r²SCAN run on Zr3AsN3 [P-31m] finished: mean atomic volume = 16 Å3/atom
r²SCAN+rVV10 run on GeS [Cmcm] finished: mean atomic volume = 24 Å3/atom [measured: GeS (Pnma): volume = 20.48 Å³/atom (diffraction)]
r²SCAN run on W7Tc5Zn2Si22H [Cm], no spin finished: mean atomic volume = 13 Å3/atom
r²SCAN run on Zr32O9N27 [R-3m] finished: mean atomic volume = 12 Å3/atom